{"compound": "monoclinic Sn6Fe3Sb", "space_group": "C2/m, No. 12", "method": "DFT (r2SCAN)", "average volume per atom [Å³ per atom]": 21.0}
{"compound": "triclinic PbNaCs4NS3", "space_group": "P-1, No. 2", "method": "DFT (r2SCAN)", "average volume per atom [Å³ per atom]": 36.0}
{"compound": "tetragonal OsScO4", "space_group": "I4_1md, No. 109", "method": "hybrid DFT (HSE06)", "average volume per atom [Å³ per atom]": 11.3}
{"compound": "hexagonal ordered Ga0.2Al0.8N", "space_group": "P6_3mc, No. 186", "method": "DFT (r2SCAN)", "average volume per atom [Å³ per atom]": 10.6}
{"compound": "triclinic MoZr2CuN4", "space_group": "P-1, No. 2", "method": "DFT (r2SCAN)", "average volume per atom [Å³ per atom]": 12.3}
{"compound": "triclinic sodium tetratungstate", "space_group": "P-1, No. 2", "method": "DFT (r2SCAN)", "average volume per atom [Å³ per atom]": 13.5}
{"compound": "La2InGaO6", "space_group": "P21/c", "system": "no spin", "method": "r2SCAN+U", "average volume per atom [Å³ per atom]": 13.0}
{"compound": "tetragonal ScRbO2", "space_group": "I-42d, No. 122", "method": "r2SCAN+rVV10", "average volume per atom [Å³ per atom]": 18.7, "experiment": "ScRbO2 (P63/mmc): volume = 14.63 Å³/atom (diffraction)"}
{"compound": "monoclinic TiLuO3", "space_group": "Cc, No. 9", "method": "r2SCAN+U", "average volume per atom [Å³ per atom]": 12.0}
{"compound": "Mn2WO7", "space_group": "C2/c", "method": "r2SCAN+U+rVV10", "average volume per atom [Å³ per atom]": 10.0}
{"compound": "CuAu2TiSe4", "space_group": "P21/m", "method": "r2SCAN+rVV10", "average volume per atom [Å³ per atom]": 22.0}
{"compound": "cubic NiMnLiGe", "space_group": "F-43m, No. 216", "method": "DFT (r2SCAN)", "average volume per atom [Å³ per atom]": 12.3}